Within DFT (r2SCAN), a (011)-oriented surface of GaAs3O9 (#14) is found to have an ionization potential of 8.66 eV. BeZnTe2 (#122) was studied in r2SCANh, where its volume equals 25.4 Å³/atom. Mg2Ni21B6 (Fm-3m) was studied in DFT (r2SCAN) (remark: the magnetic order is undecided), where its largest atomic moment equals 0.62 μB, its magnetisation equals 0.00 T, its size of the spin polarisation at Fermi level equals 0.00 % and its lead of parallel spins over the best other order equals -2 meV per magnetic atom. Nb3HfO6 (#148) was studied in DFT (PBEsol), where its volume equals 13.7 Å³/atom. Within r2SCAN+rVV10, Cd7MoAs16 (#23) is found to have a density of 5.82 g/cm³, an energy above competing phases of 131 meV/atom and a cohesive energy of 2.70 eV/atom. Within r2SCAN+U, a (110)-oriented surface of V4Mn3Ni3O16 (#5) is found to have a surface energy of 0.93 J/m2. Within DFT (r2SCAN), the (20-1) surface of Nd3TaN4 (C2/c) (remark: on (20−1), N next to Nd, H to N) is found to have an energy of NH3's fragments side by side in r2SCAN of -1.25 eV. Within DFT (r2SCAN), TcRe3C2 (#187) is found to have a formation energy of -0.02 eV/atom. Within DFT (r2SCAN), Ta2In2Sc2N3 (#164) is found to have a volume of 14.2 Å³/atom. BeZnCd2Se4 (#82) was studied in DFT (r2SCAN), where its bulk modulus equals 61 GPa. In6Mg6Li6Te17Se (#1) was studied in DFT (r2SCAN), where its energy above competing phases equals 21 meV/atom and its cohesive energy equals 2.97 eV/atom. Within r2SCAN+U+rVV10, VTi15La15SrTl16O64 (#99) is found to have a calculated band gap with spin-orbit coupling of 1.89 eV. BiPb2RbSe4 (#166) was studied in r2SCAN+rVV10, where its shear modulus equals 22 GPa and its Young's modulus equals 56 GPa. Within r2SCAN+D4, Al8Zn4MoW3 (#11) is found to have a magnetic moment of 0.00 μB/atom. CrLiSiO4 (#62) was studied in hybrid DFT (HSE06), where its formation energy equals -2.58 eV/atom. Within DFT (r2SCAN), TcTa7HfCu7N16 (#12) is found to have a density of 9.12 g/cm³, an energy above competing phases of 201 meV/atom and a cohesive energy of 6.05 eV/atom. Mo3Fe2Li2O12 (#60) was studied in r2SCAN+U, where its formation energy equals -1.98 eV/atom. Zn2NiCa (#63) was studied in DFT (r2SCAN), where its magnetic moment equals 0.00 μB/atom. Within DFT (r2SCAN), ZrYAs2 (#227) is found to have a shear modulus of 65 GPa and a Young's modulus of 161 GPa. InTlS2-III was studied in r2SCAN+rVV10, where its magnetic moment equals 0.00 μB/atom. Mg2Nb2O7 (C2/m) was studied in hybrid DFT (HSE06), where its formation energy equals -2.80 eV/atom. Within r2SCAN+D4, BiSe (#166) is found to have a shear modulus of 11 GPa and a Young's modulus of 30 GPa. Within DFT (r2SCAN), Al13Gd9Ca3Si7O44N4 (#5) is found to have a bulk modulus of 183 GPa. Within r2SCAN+rVV10, MgNa2Cl4 (#74) is found to have a formation energy of -2.15 eV/atom. Within r2SCAN+rVV10, InSe3 (#1) is found to have a formation energy of -0.36 eV/atom. Within DFT (r2SCAN), In2Pd11Ti7 (#139) is found to have a volume of 15.9 Å³/atom. Within DFT (r2SCAN), Tc2CaO8 (#164) is found to have a density of 3.01 g/cm³, an energy above competing phases of -138 meV/atom and a cohesive energy of 5.33 eV/atom. In the lab, LaAsO4 (P21/c) shows a formation enthalpy of -1556.9 kJ/mol (298 K). Within hybrid DFT (HSE06), LaAsO4 (#141) is found to have a formation energy of -2.49 eV/atom. In the lab, NiTe2 (P-3m1) shows a bulk modulus of 53.3 GPa (synchrotron powder XRD at room temperature). 1T-NiTe2 was studied in r2SCAN+rVV10, where its bulk modulus equals 55 GPa. As measured, TaAgF6 (P42/mcm) has a volume of 14.98 Å³/atom (diffraction). TaAgF6 (#132) was studied in DFT (r2SCAN), where its volume equals 14.7 Å³/atom. A (111)-oriented surface of PdCd20Se21 (#12) was studied in DFT (r2SCAN), where its surface energy equals 0.38 J/m2. Within DFT (PBEsol), VSb2 (#140) is found to have a bulk modulus of 115 GPa.